Simulation summary

Within PBEsol, CrWO4 [P-1] is found to have an atomic volume of 10.3 Å³/atom.

Within PBEsol, La2Ru2CPb2 [#12] (under an applied pressure of 0.5 GPa) is found to have an atomic volume of 22.1 Å³/atom.

Within LDA+SOC, Zr4Au4AlGa3 [P-43m] (+2% uniaxial strain along [001]) is found to have an atomic volume of 19.7 Å³/atom.

Within PBEsol, ZrSi7C3Ge5 [#160] is found to have an atomic volume of 17.5 Å³/atom.

BaAg2CuF8 [#82] (under an applied pressure of 5 GPa) was studied in MACE-MPA-0 (machine-learned potential), where its atomic volume equals 13.9 Å³/atom.

Fr2AsOF5 [#107] (under an applied pressure of 1.5 GPa) was studied in r²SCAN, where its atomic volume equals 20.4 Å³/atom.

MnCoPtAu6 [#8] was studied in r²SCAN, where its atomic volume equals 16.4 Å³/atom.

Within MACE-MPA-0 (machine-learned potential), Ni3PdTe8 [#12] is found to have an atomic volume of 24.0 Å³/atom.

Within r2SCAN+rVV10, LuCoC2 [#129] is found to have an atomic volume of 10.6 Å³/atom.

Ta4Al3 [#139] was studied in r²SCAN, where its atomic volume equals 17.3 Å³/atom.

Within PBEsol, CuTeAsSe [R3m] is found to have an atomic volume of 25.1 Å³/atom.

Sn3Si5C8 [#156] (under an applied pressure of 1.5 GPa) was studied in r2SCAN+rVV10, where its atomic volume equals 12.9 Å³/atom.

Within SG4, LiZrNiIn [#129] is found to have an atomic volume of 16.5 Å³/atom.

Magnéli phase V9O17 ((001)-plane biaxial strain: +0.75%) was studied in SevenNet-l3i5 (machine-learned potential), where its atomic volume equals 10.6 Å³/atom. In the lab, unstrained V9O17 (P-1) shows a volume of 9.96 Å³/atom (diffraction).

Within PBEsol, Zn4InAlO7 [#194] ([1-100] axis strained uniaxially by -2.4%) is found to have an atomic volume of 11.4 Å³/atom.

Within MACE-MPA-0 (machine-learned potential), La8P4Se2S [#12] ([010] axis strained uniaxially by -2.4%) is found to have an atomic volume of 28.5 Å³/atom.